Calculated properties

Q: What does PET-OMat-S (machine-learned potential) give for Sc₆Ir₃RuTl₂ (I4mm)?
A: The incompressibility is 94 GPa.

Task: estimate the r2SCAN0 result for Ga5AlP6 (C222).
Answer: computed min. direct gap 3.086 eV

Task: estimate the LDA result for NiCu₄ (I4/m).
Answer: density of states within about 0.2 eV of the Fermi energy 0.401 states/eV per atom

Task: estimate the HSE06 result for CsSrH₂F (P4/mmm).
Answer: computed min. direct gap 3.772 eV

Q: What does HSE06 give for hexagonal Gd2O3 (P-3m1) (-2.4% biaxial strain in the (10-10) plane)?
A: The average volume per atom is 14.0 Å³/atom.
When unstrained Gd2O3 (Ia-3) is measured, the volume is 15.80 Å³/atom (293 K, diffraction).

Q: What does r2SCAN give for AlGaTe₅ (I4̄)?
A: The average high-frequency dielectric constant is 11.11 and the mean long-wavelength refractive index is 3.334.

Task: estimate the SevenNet-l3i5 (machine-learned potential) result for Cs₂RuBr₆ (Fm3̄m) (remark: without LO-TO splitting).
Answer: ω_max(Γ) 228 cm^-1

Q: What does r2SCAN give for Zr₃Sc₃Ru₂Pd₄ (I4/mmm) ((110) biaxial strain, ε = +0.8%) (remark: without LO-TO splitting)?
A: The ω_max(Γ) is 259 cm^-1.